With PET-OMat-S (machine-learned potential), we obtain for bcc W an atomic volume of 16 Å^3/atom. Experimentally, W (Im-3m) has a volume of 15.85 Å³/atom (diffraction).

With PET-MAD-S 1.6 (machine-learned potential), we obtain for HfZr2TiN4 (space group Pmm2) an atomic volume of 11 Å^3/atom.

With PBEsol, we obtain for MgGa2GeN4 (space group I-4) (+3% biaxial strain in the (110) plane) an atomic volume of 12 Å^3/atom.

With PBE, we obtain for orthorhombic In₃Ag₅O₄ (space group Cmmm) an atomic volume of 18 Å^3/atom.

Calculations on rhombohedral NaSbTe₂ (space group R-3m) with PBE+D3(BJ) yield an atomic volume of 30 Å^3/atom.

Calculations on trigonal PbGe₂C (space group P3m1) (under 2 GPa) with r2SCAN+rVV10 yield an atomic volume of 19 Å^3/atom.

With SevenNet-0+D3(BJ) (machine-learned potential), we obtain for cubic ordered Sc₀.₇₅Al₀.₂₅N (space group P-43m) (-1.5% strain applied along the [110] axis) an atomic volume of 13 Å^3/atom.

With PBE, we obtain for Hg4S2SeTe (space group P3m1) (P3m1 order with 40% unlike pairs) an atomic volume of 31 Å^3/atom.